First-principles data

formula; space group; experiment; functional; result
La3Ga5O12; Ia-3d; -; r2SCANh; "calculated least direct gap 4.58 eV; calculated band gap with spin-orbit coupling 4.58 eV; density 6.31 g/cm³; energy above competing phases 1 meV/atom"
HfPo₇O₁₆; C2/c; -; DFT-HSE06; calculated least direct gap 3.39 eV
ZnAl₄P₄S; R3m; -; DFT-HSE06; "calculated least direct gap 3.17 eV; density 2.67 g/cm³; energy above competing phases 3 meV/atom"
CaIr₂P₂; P3₂21; -; DFT-HSE06; calculated least direct gap 0.72 eV
SiOS; C222₁; -; DFT-HSE06; calculated least direct gap 4.40 eV
AgBiTeSe; R3m; -; HSE06+D3; "calculated least direct gap 1.48 eV; density 8.53 g/cm³"
Zn₂AsI; Pmmn; -; DFT-HSE06; calculated least direct gap 1.58 eV
CuGaGeSiAsP₃; P1; -; DFT-HSE06; "calculated least direct gap 1.62 eV; calculated band gap with spin-orbit coupling 1.39 eV; density 4.25 g/cm³; energy above competing phases 12 meV/atom"
ZnGa₂SnN₄; Pc; -; DFT-HSE06; "calculated least direct gap 2.18 eV; calculated band gap with spin-orbit coupling 2.18 eV; density 6.38 g/cm³; energy above competing phases 18 meV/atom"
NbSb3O7; P-1; -; DFT-HSE06; "calculated least direct gap 3.17 eV; calculated band gap with spin-orbit coupling 3.13 eV; density 5.40 g/cm³; energy above competing phases 56 meV/atom"
KNb3O6(SeO3)2; R32; -; r2SCANh; "calculated least direct gap 4.61 eV; calculated band gap with spin-orbit coupling 4.45 eV; density 4.04 g/cm³; energy above competing phases 21 meV/atom"
BiAsO₃; P2₁/c; -; r2SCAN+D4; calculated least direct gap 3.44 eV
(C₂H₆)(CH₄)(HCl)₂(PCl₂F); P1; -; DFT-HSE06; calculated least direct gap 6.16 eV
As2Te5; Fdd2; -; DFT-HSE06; calculated least direct gap 1.52 eV
CrF₂ (chromous fluoride); P4₂/mnm; CrF2 (P21/c): density = 3.79 g/cm³ (298 K); DFT-HSE06; "calculated least direct gap 3.91 eV; density 3.47 g/cm³; energy above competing phases 32 meV/atom"
Si3N4; P63/m; Si3N4 (Fd-3m): band gap = 4.85 eV (powder, soft X-ray emission and absorption); DFT-HSE06; calculated least direct gap 5.55 eV